{"formula": "strontium calcium zinc phosphide (SrCaZn₄P₄)", "sg": "C2/m", "case": "(010)-oriented surface, 4.0 Å thin film", "xc": "r²SCAN+D3(BJ)-ATM", "ionization energy [eV]": 4.42}
{"formula": "CdHgS2", "sg": "P3m1", "case": "(11-20) surface, 8.3 Å film", "xc": "HSE06@PBE", "ionization energy [eV]": 6.54}
{"formula": "Hf₃SSe₅", "sg": "Cm", "case": "2D form, 2 layers thick", "xc": "rev-vdW-DF2", "ionization energy [eV]": 5.76}
{"formula": "GaS", "sg": "R-3m", "case": "sheet, 2 layers", "xc": "PBE+D3(BJ)", "ionization energy [eV]": 5.91, "measured": "GaS (P63/mmc): ionisation energy = 6.5 eV (ultraviolet photoemission in ultrahigh vacuum)"}
{"formula": "tungsten molybdenum oxide (WMoO₆)", "sg": "Pmn2₁", "case": "2D form, 1 monolayer", "xc": "DFT (PBE)", "remark": "doubtful", "ionization energy [eV]": 8.15}
{"formula": "PbSn2Se3", "sg": "P-3m1", "case": "(11-20) surface, 4.2 Å film", "xc": "hybrid DFT (HSE06)", "ionization energy [eV]": 5.06}
{"formula": "YAlO3", "sg": "R-3c", "case": "(11-20) surface, 10.6 Å film", "xc": "DFT (r2SCAN)", "ionization energy [eV]": 6.79}
{"formula": "scandium indium nitride (ScInN₂)", "sg": "I4₁/amd", "case": "(001)-oriented surface, 6.8 Å thin film", "xc": "DFT (LDA)", "ionization energy [eV]": 4.22}
{"formula": "magnesium silicon arsenide (MgSiAs₂)", "case": "thin (11-20)-oriented layer, thickness ≈ 10 Å, indices referred to the ordered cell, Sb substituted for the outermost As", "xc": "hybrid DFT (HSE06)", "ionization energy [eV]": 5.00}
{"formula": "HfGeO4", "sg": "Cmmm", "case": "(010) surface, 10.0 Å film", "xc": "DFT (PBEsol)", "ionization energy [eV]": 7.08}
{"formula": "antifluorite lithium oxide(111)", "case": "10.6 Å thin film", "xc": "HSE06@PBE", "ionization energy [eV]": 5.21}
{"formula": "Hf₃ZrN₄Cl₄", "sg": "Cm", "case": "2D form, 2 layers thick", "xc": "optB88-vdW", "ionization energy [eV]": 6.93}
{"formula": "magnesium plumbide (Mg₂Pb)", "case": "thin (110)-oriented layer, slab thickness of about 10 Å", "xc": "DFT (r2SCAN)", "ionization energy [eV]": 3.70}
{"formula": "tetragonal yttrium oxyfluoride(100)", "case": "3.8 Å thin film", "xc": "DFT (PBEsol)", "ionization energy [eV]": 5.74}
{"formula": "InAlP2", "sg": "P3m1", "case": "(11-20) surface, 6.0 Å film", "xc": "DFT (r2SCAN)", "ionization energy [eV]": 5.80}
{"formula": "chalcopyrite copper aluminum disulfide(110)", "sg": "I-42d", "case": "5.7 Å thin film", "xc": "DFT (PBEsol)", "ionization energy [eV]": 5.74}
{"formula": "Mg₄Sb₂O(001)", "sg": "I4/mmm", "case": "21.6 Å thin film", "xc": "HSEsol", "ionization energy [eV]": 4.62}
{"formula": "γ-InSe", "sg": "R3m", "case": "sheet, 1 layer", "xc": "DFT (r2SCAN)", "ionization energy [eV]": 6.24}
{"formula": "magnesium zinc oxide (MgZn₂O₃)", "sg": "P3m1", "case": "(11-20)-oriented surface, 9.7 Å thin film", "xc": "HSE06@PBE", "ionization energy [eV]": 7.15}
{"formula": "SnGeF₄", "sg": "P2₁", "case": "2D form, 2 layers thick", "xc": "r²SCAN+rVV10+SOC", "ionization energy [eV]": 6.64}
{"formula": "indium gallium sulfide (InGaS₂)", "sg": "R3m", "case": "2D form, 2 layers thick", "xc": "PBE+D3(BJ)", "remark": "doubtful", "ionization energy [eV]": 6.32}
{"formula": "PbBr2", "sg": "Pnma", "case": "sheet, 1 layer", "xc": "rev-vdW-DF2", "ionization energy [eV]": 7.20}
{"formula": "A-type scandium oxide(10-11)", "case": "10.3 Å thin film", "xc": "DFT (PBE)", "ionization energy [eV]": 2.37}
{"formula": "tantalum vanadium oxide (TaVO₅)", "sg": "P2₁/m", "case": "(010)-oriented surface, 5.6 Å thin film", "xc": "DFT (PBEsol)", "ionization energy [eV]": 6.92}